compound & case & experimental value & method & calculated band gap E_g [eV] \\
\hline
wurtzite InAs & (101̄0) slab, 15.1 Å film & InAs (wurtzite, P63mc): band gap = 0.44 eV (nanostructure, 300 K, polarized photocurrent spectroscopy) & RPBE & 0.47 \\